Compound; Space group; Theory; Remark; Highest phonon wavenumber at q = 0 (without LO–TO splitting) [cm-1]; observed
ZrNbCN; P3m1; PET-OMAD-S (machine-learned potential); without LO-TO splitting; 702; -
TiZr2HfN2; Amm2; PET-OMAD-S (machine-learned potential); without LO-TO splitting; 593; -
Ru2GeSi; P21; PET-OMAD-S (machine-learned potential); without LO-TO splitting; 418; -
Al5PAs4; R3m; PET-MAD-S 1.6 (machine-learned potential); without LO-TO splitting; 441; -
AlGa4P5; R3m; LDA; without LO-TO splitting; 456; -
RuWO4; Cmmm; PBE; without LO-TO splitting; 738; -
Al2CuCo; Pmn21; PET-OMat-S (machine-learned potential); without LO-TO splitting; 370; -
PtPd5Ge3; Amm2; MACE-MPA-0 (machine-learned potential); without LO-TO splitting; 232; -
ZnAgLi6; R-3m; PBEsol; without LO-TO splitting; 370; -
W3GeSi5; Fmm2; PET-OMat-S (machine-learned potential); without LO-TO splitting; 415; -
AlGaIn2Sb4; R3m; MACE-MPA-0 (machine-learned potential); without LO-TO splitting; 284; -
SnZnCdNi; P3m1; PBEsol; without LO-TO splitting; 264; -
ZnCd2SeTe2; Imm2; PET-OMat-S (machine-learned potential); without LO-TO splitting; 176; -
BiSb3Te6; Pm; PET-MAD-S 1.6+D3(BJ) (machine-learned potential); without LO-TO splitting; 174; -
dichromium tritelluride; R-3; PET-OMat-S (machine-learned potential); without LO-TO splitting; 221; -
AlZnSrSi2; P3m1; PBE; without LO-TO splitting; 350; -
AlGa3As3Sb; Cm; MACE-MPA-0 (machine-learned potential); without LO-TO splitting; 315; -
NbTiP2; Imm2; MACE-MPA-0 (machine-learned potential); without LO-TO splitting; 302; -
NiCeAs; P63/mmc; SevenNet-0 (machine-learned potential); without LO-TO splitting; 249; -
Nb4CN; P21/m; PBEsol; without LO-TO splitting; 644; -
TiMoN2; P-6m2; PBEsol; without LO-TO splitting; 605; -
Bi2Sb4Se3Te6; C2/m; PET-OMat-S+D3(BJ) (machine-learned potential); without LO-TO splitting; 171; -
Zn3CdO4; Cm; MACE-MPA-0 (machine-learned potential); without LO-TO splitting; 507; -
HgCdSSe; P3m1; PBE; without LO-TO splitting; 240; -
ZnMgSe2; P63mc; PBE; without LO-TO splitting; 316; -
TiCoNiAl; P4mm; MACE-MPA-0 (machine-learned potential); without LO-TO splitting; 358; -
copper indium selenide; P3m1; PBEsol; without LO-TO splitting; 224; CuInSe2 (I-42d): highest zone-centre phonon 212 cm⁻¹ (unpolarised far-infrared reflectivity)
WMo2CrN4; P-3m1; PET-OMat-S (machine-learned potential); without LO-TO splitting; 573; -
Hf3C2N; C2/m; PBEsol; without LO-TO splitting; 697; -
SnRbCsF6; P3m1; PBEsol; without LO-TO splitting; 538; -
CuAg2Co; C2/m; EAM (force field); without LO-TO splitting; 225; -
NiCoGeSi; Pmm2; SevenNet-0 (machine-learned potential); "doubtful: it relaxed to a cell whose proportions differ from the given one's by over 8%; without LO-TO splitting"; 370; -